We ran r2SCAN on scandium tellurate (P321) and found that its lattice thermal conductivity along the a axis at 300 K from the Boltzmann transport equation with r2SCAN is 6.92 W/m·K, its lattice thermal conductivity along the b axis at 300 K (BTE, r2SCAN) is 6.92 W/m·K, its phonon thermal conductivity along the c axis at 300 K from r2SCAN Boltzmann transport calculations is 7.88 W/m·K, its MFP below which phonons contribute 50% of κ_lat at 300 K (r²SCAN, BTE) is 63.2 nm, its average lattice thermal conductivity κL at 300 K without isotope scattering (Boltzmann transport equation, r2SCAN) is 7.32 W/m·K and its fractional four-phonon contribution to the inverse lifetime of heat-carrying phonons at 300 K from Boltzmann transport theory at the r2SCAN level is 2.1 %.

When RuSn (P2_13) is calculated with r2SCAN, the lattice thermal conductivity along the a axis at 300 K from the Boltzmann transport equation with r2SCAN is 5.02 W/m·K, the lattice thermal conductivity along the b axis at 300 K (BTE, r2SCAN) is 5.02 W/m·K, the phonon thermal conductivity along the c axis at 300 K from r2SCAN Boltzmann transport calculations is 5.02 W/m·K, the MFP below which phonons contribute 50% of κ_lat at 300 K (r²SCAN, BTE) is 20.6 nm, the average lattice thermal conductivity κL at 300 K without isotope scattering (Boltzmann transport equation, r2SCAN) is 5.17 W/m·K and the fractional four-phonon contribution to the inverse lifetime of heat-carrying phonons at 300 K from Boltzmann transport theory at the r2SCAN level is 5.0 %.

We ran r2SCAN on molybdenum(III) oxide (R-3c) (remark: without scattering by electrons) and found that its lattice thermal conductivity along the a axis at 300 K from the Boltzmann transport equation with r2SCAN is 34.46 W/m·K, its lattice thermal conductivity along the b axis at 300 K (BTE, r2SCAN) is 34.46 W/m·K, its phonon thermal conductivity along the c axis at 300 K from r2SCAN Boltzmann transport calculations is 48.44 W/m·K, its average lattice thermal conductivity κL at 300 K without isotope scattering (Boltzmann transport equation, r2SCAN) is 43.77 W/m·K and its max. principal κL (300 K, BTE, r2SCAN) is 48.44 W/m·K.

When Al4TiO8 (C2/m) is calculated with r2SCAN, the lattice thermal conductivity along the a axis at 300 K from the Boltzmann transport equation with r2SCAN is 10.63 W/m·K, the lattice thermal conductivity along the b axis at 300 K (BTE, r2SCAN) is 30.79 W/m·K, the phonon thermal conductivity along the c axis at 300 K from r2SCAN Boltzmann transport calculations is 14.12 W/m·K, the MFP below which phonons contribute 50% of κ_lat at 300 K (r²SCAN, BTE) is 34.3 nm, the average lattice thermal conductivity κL at 300 K without isotope scattering (Boltzmann transport equation, r2SCAN) is 18.93 W/m·K and the fractional four-phonon contribution to the inverse lifetime of heat-carrying phonons at 300 K from Boltzmann transport theory at the r2SCAN level is 5.3 %.

When beta-NaFeO2-type lithium thioindate is calculated with r²SCAN+rVV10, the lattice thermal conductivity along the a axis at 300 K from the Boltzmann transport equation with r2SCAN is 5.92 W/m·K, the lattice thermal conductivity along the b axis at 300 K (BTE, r2SCAN) is 6.10 W/m·K, the phonon thermal conductivity along the c axis at 300 K from r2SCAN Boltzmann transport calculations is 7.29 W/m·K, the MFP below which phonons contribute 50% of κ_lat at 300 K (r²SCAN, BTE) is 101.6 nm, the average lattice thermal conductivity κL at 300 K without isotope scattering (Boltzmann transport equation, r2SCAN) is 6.48 W/m·K and the fractional four-phonon contribution to the inverse lifetime of heat-carrying phonons at 300 K from Boltzmann transport theory at the r2SCAN level is 12.0 %. Experiment gives it a thermal conductivity of 0.076 W/(cm K) and a thermal conductivity of 7.6 W/(m K) (along c, 300 K).

When CaMg2F6 (C2/m) is calculated with r2SCAN, the lattice thermal conductivity along the a axis at 300 K from the Boltzmann transport equation with r2SCAN is 4.41 W/m·K, the lattice thermal conductivity along the b axis at 300 K (BTE, r2SCAN) is 6.56 W/m·K, the phonon thermal conductivity along the c axis at 300 K from r2SCAN Boltzmann transport calculations is 4.27 W/m·K, the MFP below which phonons contribute 50% of κ_lat at 300 K (r²SCAN, BTE) is 16.7 nm, the average lattice thermal conductivity κL at 300 K without isotope scattering (Boltzmann transport equation, r2SCAN) is 5.22 W/m·K and the fractional four-phonon contribution to the inverse lifetime of heat-carrying phonons at 300 K from Boltzmann transport theory at the r2SCAN level is 13.0 %.

We ran r2SCAN on Mg3ZnS4 (P-43m) and found that its lattice thermal conductivity along the a axis at 300 K from the Boltzmann transport equation with r2SCAN is 17.73 W/m·K, its lattice thermal conductivity along the b axis at 300 K (BTE, r2SCAN) is 17.73 W/m·K, its phonon thermal conductivity along the c axis at 300 K from r2SCAN Boltzmann transport calculations is 17.73 W/m·K, its MFP below which phonons contribute 50% of κ_lat at 300 K (r²SCAN, BTE) is 70.3 nm, its average lattice thermal conductivity κL at 300 K without isotope scattering (Boltzmann transport equation, r2SCAN) is 18.67 W/m·K and its fractional four-phonon contribution to the inverse lifetime of heat-carrying phonons at 300 K from Boltzmann transport theory at the r2SCAN level is 8.9 %.

We ran r²SCAN+rVV10 on Cs2GeSe3 (C2/m) and found that its lattice thermal conductivity along the a axis at 300 K from the Boltzmann transport equation with r2SCAN is 0.31 W/m·K, its lattice thermal conductivity along the b axis at 300 K (BTE, r2SCAN) is 0.65 W/m·K, its phonon thermal conductivity along the c axis at 300 K from r2SCAN Boltzmann transport calculations is 0.32 W/m·K, its MFP below which phonons contribute 50% of κ_lat at 300 K (r²SCAN, BTE) is 5.5 nm, its average lattice thermal conductivity κL at 300 K without isotope scattering (Boltzmann transport equation, r2SCAN) is 0.46 W/m·K and its fractional four-phonon contribution to the inverse lifetime of heat-carrying phonons at 300 K from Boltzmann transport theory at the r2SCAN level is 26.0 %.

We ran r2SCAN on Zn2Ge2AsP3 (C2) and found that its lattice thermal conductivity along the a axis at 300 K from the Boltzmann transport equation with r2SCAN is 27.54 W/m·K, its lattice thermal conductivity along the b axis at 300 K (BTE, r2SCAN) is 25.76 W/m·K, its phonon thermal conductivity along the c axis at 300 K from r2SCAN Boltzmann transport calculations is 29.72 W/m·K, its MFP below which phonons contribute 50% of κ_lat at 300 K (r²SCAN, BTE) is 361.4 nm, its average lattice thermal conductivity κL at 300 K without isotope scattering (Boltzmann transport equation, r2SCAN) is 29.48 W/m·K and its fractional four-phonon contribution to the inverse lifetime of heat-carrying phonons at 300 K from Boltzmann transport theory at the r2SCAN level is 7.2 %.

When zinc telluride is calculated with r2SCAN, the lattice thermal conductivity along the a axis at 300 K from the Boltzmann transport equation with r2SCAN is 19.07 W/m·K, the lattice thermal conductivity along the b axis at 300 K (BTE, r2SCAN) is 19.07 W/m·K, the phonon thermal conductivity along the c axis at 300 K from r2SCAN Boltzmann transport calculations is 19.07 W/m·K, the MFP below which phonons contribute 50% of κ_lat at 300 K (r²SCAN, BTE) is 464.3 nm, the average lattice thermal conductivity κL at 300 K without isotope scattering (Boltzmann transport equation, r2SCAN) is 19.89 W/m·K and the fractional four-phonon contribution to the inverse lifetime of heat-carrying phonons at 300 K from Boltzmann transport theory at the r2SCAN level is 23.0 %. As measured, it has a thermal conductivity of 18 W/(m K) (300 K).

We ran r²SCAN+rVV10 on Mg3SeS2 (Cc) and found that its lattice thermal conductivity along the a axis at 300 K from the Boltzmann transport equation with r2SCAN is 13.63 W/m·K, its lattice thermal conductivity along the b axis at 300 K (BTE, r2SCAN) is 11.58 W/m·K, its phonon thermal conductivity along the c axis at 300 K from r2SCAN Boltzmann transport calculations is 13.60 W/m·K, its MFP below which phonons contribute 50% of κ_lat at 300 K (r²SCAN, BTE) is 98.7 nm, its average lattice thermal conductivity κL at 300 K without isotope scattering (Boltzmann transport equation, r2SCAN) is 13.40 W/m·K and its fractional four-phonon contribution to the inverse lifetime of heat-carrying phonons at 300 K from Boltzmann transport theory at the r2SCAN level is 9.0 %.

When Cu2Ga2Se3S (C2) is calculated with r2SCAN, the lattice thermal conductivity along the a axis at 300 K from the Boltzmann transport equation with r2SCAN is 7.38 W/m·K, the lattice thermal conductivity along the b axis at 300 K (BTE, r2SCAN) is 6.81 W/m·K, the phonon thermal conductivity along the c axis at 300 K from r2SCAN Boltzmann transport calculations is 6.76 W/m·K, the MFP below which phonons contribute 50% of κ_lat at 300 K (r²SCAN, BTE) is 177.8 nm, the average lattice thermal conductivity κL at 300 K without isotope scattering (Boltzmann transport equation, r2SCAN) is 7.08 W/m·K and the fractional four-phonon contribution to the inverse lifetime of heat-carrying phonons at 300 K from Boltzmann transport theory at the r2SCAN level is 12.0 %.

We ran r2SCAN on Mg2InSbN4 (Pmn2_1) and found that its lattice thermal conductivity along the a axis at 300 K from the Boltzmann transport equation with r2SCAN is 60.93 W/m·K, its lattice thermal conductivity along the b axis at 300 K (BTE, r2SCAN) is 37.32 W/m·K, its phonon thermal conductivity along the c axis at 300 K from r2SCAN Boltzmann transport calculations is 48.13 W/m·K, its MFP below which phonons contribute 50% of κ_lat at 300 K (r²SCAN, BTE) is 292.8 nm, its average lattice thermal conductivity κL at 300 K without isotope scattering (Boltzmann transport equation, r2SCAN) is 50.12 W/m·K and its fractional four-phonon contribution to the inverse lifetime of heat-carrying phonons at 300 K from Boltzmann transport theory at the r2SCAN level is 3.4 %.

When pseudowollastonite-type strontium metasilicate is calculated with r2SCAN, the lattice thermal conductivity along the a axis at 300 K from the Boltzmann transport equation with r2SCAN is 2.67 W/m·K, the lattice thermal conductivity along the b axis at 300 K (BTE, r2SCAN) is 2.66 W/m·K, the phonon thermal conductivity along the c axis at 300 K from r2SCAN Boltzmann transport calculations is 3.41 W/m·K, the MFP below which phonons contribute 50% of κ_lat at 300 K (r²SCAN, BTE) is 31.8 nm, the average lattice thermal conductivity κL at 300 K without isotope scattering (Boltzmann transport equation, r2SCAN) is 3.01 W/m·K and the fractional four-phonon contribution to the inverse lifetime of heat-carrying phonons at 300 K from Boltzmann transport theory at the r2SCAN level is 7.3 %.

We ran r²SCAN+rVV10 on OsAsP (P2/m) and found that its lattice thermal conductivity along the a axis at 300 K from the Boltzmann transport equation with r2SCAN is 29.94 W/m·K, its lattice thermal conductivity along the b axis at 300 K (BTE, r2SCAN) is 30.96 W/m·K, its phonon thermal conductivity along the c axis at 300 K from r2SCAN Boltzmann transport calculations is 31.20 W/m·K, its MFP below which phonons contribute 50% of κ_lat at 300 K (r²SCAN, BTE) is 120.9 nm, its average lattice thermal conductivity κL at 300 K without isotope scattering (Boltzmann transport equation, r2SCAN) is 31.02 W/m·K and its fractional four-phonon contribution to the inverse lifetime of heat-carrying phonons at 300 K from Boltzmann transport theory at the r2SCAN level is 2.0 %.

We ran r²SCAN+rVV10 on BaCuSiTe3 (Pc) and found that its lattice thermal conductivity along the a axis at 300 K from the Boltzmann transport equation with r2SCAN is 0.50 W/m·K, its lattice thermal conductivity along the b axis at 300 K (BTE, r2SCAN) is 0.48 W/m·K, its phonon thermal conductivity along the c axis at 300 K from r2SCAN Boltzmann transport calculations is 0.47 W/m·K, its MFP below which phonons contribute 50% of κ_lat at 300 K (r²SCAN, BTE) is 21.4 nm, its average lattice thermal conductivity κL at 300 K without isotope scattering (Boltzmann transport equation, r2SCAN) is 0.49 W/m·K and its fractional four-phonon contribution to the inverse lifetime of heat-carrying phonons at 300 K from Boltzmann transport theory at the r2SCAN level is 11.6 %.

We ran r²SCAN+rVV10 on zinc silicon arsenide (P-4m2) and found that its lattice thermal conductivity along the a axis at 300 K from the Boltzmann transport equation with r2SCAN is 32.66 W/m·K, its lattice thermal conductivity along the b axis at 300 K (BTE, r2SCAN) is 32.66 W/m·K, its phonon thermal conductivity along the c axis at 300 K from r2SCAN Boltzmann transport calculations is 23.48 W/m·K, its MFP below which phonons contribute 50% of κ_lat at 300 K (r²SCAN, BTE) is 175.7 nm, its average lattice thermal conductivity κL at 300 K without isotope scattering (Boltzmann transport equation, r2SCAN) is 31.25 W/m·K and its fractional four-phonon contribution to the inverse lifetime of heat-carrying phonons at 300 K from Boltzmann transport theory at the r2SCAN level is 11.0 %. Measurements on ZnSiAs2 (I-42d) find a thermal conductivity of 0.14 W/(cm K) (300 K) and a thermal conductivity of 14 W/(m K) (298 K).

We ran r²SCAN+rVV10 on HfTeSe4 (P2/m) and found that its lattice thermal conductivity along the a axis at 300 K from the Boltzmann transport equation with r2SCAN is 1.37 W/m·K, its lattice thermal conductivity along the b axis at 300 K (BTE, r2SCAN) is 6.05 W/m·K, its phonon thermal conductivity along the c axis at 300 K from r2SCAN Boltzmann transport calculations is 5.85 W/m·K, its MFP below which phonons contribute 50% of κ_lat at 300 K (r²SCAN, BTE) is 66.1 nm, its average lattice thermal conductivity κL at 300 K without isotope scattering (Boltzmann transport equation, r2SCAN) is 4.45 W/m·K and its fractional four-phonon contribution to the inverse lifetime of heat-carrying phonons at 300 K from Boltzmann transport theory at the r2SCAN level is 8.9 %.

When BiScS3 (R3c) is calculated with r2SCAN, the lattice thermal conductivity along the a axis at 300 K from the Boltzmann transport equation with r2SCAN is 2.09 W/m·K, the lattice thermal conductivity along the b axis at 300 K (BTE, r2SCAN) is 2.09 W/m·K, the phonon thermal conductivity along the c axis at 300 K from r2SCAN Boltzmann transport calculations is 2.58 W/m·K, the MFP below which phonons contribute 50% of κ_lat at 300 K (r²SCAN, BTE) is 53.8 nm, the average lattice thermal conductivity κL at 300 K without isotope scattering (Boltzmann transport equation, r2SCAN) is 2.26 W/m·K and the fractional four-phonon contribution to the inverse lifetime of heat-carrying phonons at 300 K from Boltzmann transport theory at the r2SCAN level is 9.8 %.

When scandium disilicate (P2_1/m) is calculated with r2SCAN, the lattice thermal conductivity along the a axis at 300 K from the Boltzmann transport equation with r2SCAN is 5.01 W/m·K, the lattice thermal conductivity along the b axis at 300 K (BTE, r2SCAN) is 4.70 W/m·K, the phonon thermal conductivity along the c axis at 300 K from r2SCAN Boltzmann transport calculations is 4.58 W/m·K, the MFP below which phonons contribute 50% of κ_lat at 300 K (r²SCAN, BTE) is 26.8 nm, the average lattice thermal conductivity κL at 300 K without isotope scattering (Boltzmann transport equation, r2SCAN) is 4.68 W/m·K and the fractional four-phonon contribution to the inverse lifetime of heat-carrying phonons at 300 K from Boltzmann transport theory at the r2SCAN level is 7.4 %. Measurements on Sc2Si2O7 (C2/m) find a thermal conductivity of 9.3 W/(m K) (polycrystal, 295 K, steady-state thermoreflectance).

We ran r2SCAN on CaCd3O4 (Cmmm) and found that its lattice thermal conductivity along the a axis at 300 K from the Boltzmann transport equation with r2SCAN is 7.69 W/m·K, its lattice thermal conductivity along the b axis at 300 K (BTE, r2SCAN) is 7.36 W/m·K, its phonon thermal conductivity along the c axis at 300 K from r2SCAN Boltzmann transport calculations is 10.01 W/m·K, its MFP below which phonons contribute 50% of κ_lat at 300 K (r²SCAN, BTE) is 107.8 nm, its average lattice thermal conductivity κL at 300 K without isotope scattering (Boltzmann transport equation, r2SCAN) is 8.42 W/m·K and its fractional four-phonon contribution to the inverse lifetime of heat-carrying phonons at 300 K from Boltzmann transport theory at the r2SCAN level is 16.0 %.

When TiSbO4 (P-1) is calculated with r2SCAN, the lattice thermal conductivity along the a axis at 300 K from the Boltzmann transport equation with r2SCAN is 3.01 W/m·K, the lattice thermal conductivity along the b axis at 300 K (BTE, r2SCAN) is 2.12 W/m·K, the phonon thermal conductivity along the c axis at 300 K from r2SCAN Boltzmann transport calculations is 2.45 W/m·K, the MFP below which phonons contribute 50% of κ_lat at 300 K (r²SCAN, BTE) is 14.3 nm, the average lattice thermal conductivity κL at 300 K without isotope scattering (Boltzmann transport equation, r2SCAN) is 2.54 W/m·K and the fractional four-phonon contribution to the inverse lifetime of heat-carrying phonons at 300 K from Boltzmann transport theory at the r2SCAN level is 14.8 %.

When KY2CuS4 (Cmcm) is calculated with r2SCAN, the lattice thermal conductivity along the a axis at 300 K from the Boltzmann transport equation with r2SCAN is 4.43 W/m·K, the lattice thermal conductivity along the b axis at 300 K (BTE, r2SCAN) is 2.40 W/m·K, the phonon thermal conductivity along the c axis at 300 K from r2SCAN Boltzmann transport calculations is 2.73 W/m·K, the MFP below which phonons contribute 50% of κ_lat at 300 K (r²SCAN, BTE) is 34.7 nm, the average lattice thermal conductivity κL at 300 K without isotope scattering (Boltzmann transport equation, r2SCAN) is 3.20 W/m·K and the fractional four-phonon contribution to the inverse lifetime of heat-carrying phonons at 300 K from Boltzmann transport theory at the r2SCAN level is 12.7 %.

We ran r2SCAN on RbScO2 (R-3m) and found that its lattice thermal conductivity along the a axis at 300 K from the Boltzmann transport equation with r2SCAN is 9.80 W/m·K, its lattice thermal conductivity along the b axis at 300 K (BTE, r2SCAN) is 9.80 W/m·K, its phonon thermal conductivity along the c axis at 300 K from r2SCAN Boltzmann transport calculations is 6.13 W/m·K, its MFP below which phonons contribute 50% of κ_lat at 300 K (r²SCAN, BTE) is 17.0 nm, its average lattice thermal conductivity κL at 300 K without isotope scattering (Boltzmann transport equation, r2SCAN) is 8.63 W/m·K and its fractional four-phonon contribution to the inverse lifetime of heat-carrying phonons at 300 K from Boltzmann transport theory at the r2SCAN level is 9.9 %.